Computed values

CoAl₂ [I4/mmm] | DFT (r2SCAN) | density of states within about 0.2 eV of the Fermi level 0.470 states/eV per atom | mean Fermi velocity 3.273 10⁵ m/s | shear modulus (Hill average) 70.01 GPa | Young's modulus (Hill average) 183.0 GPa | elastic constant C11 189.6 GPa | elastic constant C12 168.0 GPa
Fe2CoNi [P4/mmm] | EAM (force field) (remark: without LO-TO splitting) | highest zone-center phonon 297 cm⁻¹
NbN (niobium nitride) [I4₁md], (110) surface, 7.1 Å slab | DFT (r2SCAN) | ionization energy 2.76 eV
VWSi4 [Cmmm] | r²SCAN+rVV10 | density of states within about 0.2 eV of the Fermi level 0.305 states/eV per atom
beta-tin(100) [I4₁/amd], 5.9 Å slab | DFT-PBEsol | work function 4.00 eV; vs experiment: work function 4.4 eV ((100) face)
HfSnSeS₃, sheet | DFT-PBEsol | work function 6.29 eV
6H-silicon carbide, substitutional indium impurity at the silicon site (site 3 of 3), sublattice concentration 1/24 | DFT (LDA) (remark: doubtful: it includes the strain energy of another functional's geometry) | substitution energy 4.40 eV
Li₄NI [R3̄m], neutral iodine vacancy, 24-atom supercell | DFT-PBE | mean outward shift of the defect site's first shell of neighbours -0.067 Å | largest shift of a host atom 0.086 Å
Pb₂TiSnO₆(010) [Amm2], 12.0 Å slab | DFT-PBE | surface energy 0.53 J/m²
ScYO₃ [C2/m], neutral scandium vacancy, 30-atom supercell | DFT-PBEsol | net spin moment of the cell 1 μB | largest spin moment on one atom 0.420 μB
WTiC₂ [P6̄m2], neutral titanium on the tungsten site, supercell size: 32 atoms, reference: pure elements | PET-OMat-S (machine-learned potential) | formation energy -1.18 eV
δ-AuSn(112̄0) [P6₃/mmc], 4.3 Å slab | PET-OMat-S (machine-learned potential) | surface energy 0.53 J/m²
LaSi₂NbO₈(100) [I4̄m2], 10.3 Å slab | optB88-vdW (remark: doubtful: it includes the strain energy of another functional's geometry) | surface energy 0.68 J/m²
altaite (lead telluride), (001) surface, 6.4 Å slab | hybrid DFT (HSE06) (remark: doubtful: the k-points may have missed a band edge, or a crossing of bands) | electron affinity 3.03 eV; vs experiment: PbTe (Fm-3m): electron affinity 4.6 eV
WMo [Cmmm], (010) surface, 18.0 Å film | PW91 | density of states within about 0.2 eV of the Fermi level 0.672 states/eV per atom
VCoCuAl(110) [P4mm], 5.9 Å slab | DFT-PBE | density of states within about 0.2 eV of the Fermi level 0.915 states/eV per atom | largest spin moment on one atom 0.000 μB
double perovskite barium magnesium tungstate, neutral oxygen vacancy, 30-atom supercell | DFT-PBEsol | mean outward shift of the defect site's first shell of neighbours 0.033 Å | largest shift of a host atom 0.094 Å
Al₅BP₆ [Cm], neutral aluminum self-interstitial, 36-atom supercell | r²SCAN0 | calculated widest gap near the Fermi level 0.788 eV | calculated gap between filled and empty levels 0.000 eV
SnGeSi₅C₅ [Cm] | DFT-PBEsol (remark: doubtful: the cell and its end members may not have kept one structure) | energy of mixing from Ge2Si5C5 and Sn2Si5C5 in the Cm structure -24.86 meV/atom
ordered In₀.₅Al₀.₅P [P3m1], substitutional silicon impurity at the aluminum site, sublattice concentration 1/9 | HSE03 | calculated widest gap near the Fermi level 1.295 eV | calculated gap between filled and empty levels 0.245 eV | largest spin moment on one atom 0.130 μB; vs experiment: In0.5Al0.5P (alloy, F-43m): smallest direct gap 2.69 eV (film, 5 K)
TiCu₂Al(110) [P4mm], 4.1 Å slab | DFT-PBEsol | density of states within about 0.2 eV of the Fermi level 0.839 states/eV per atom
ZrPtSi₂ [Pmc2₁] | DFT (r2SCAN) | lattice constant a 3.148 Å | lattice constant b 6.910 Å | lattice constant c 6.112 Å
Y₂CoAgBi₂(112̄0) [R3m], 9.3 Å slab | DFT-PBE (remark: doubtful: it includes the strain energy of another functional's geometry) | surface energy 0.85 J/m²
TiSiC₂ [P3m1] | DFT-PBE | elastic constant C13 103.6 GPa | elastic constant C33 326.6 GPa | elastic constant C44 45.67 GPa | Poisson's ratio (Hill average) 0.311 | longitudinal speed of sound in a polycrystal 8.973 km/s | transverse speed of sound in a polycrystal 4.702 km/s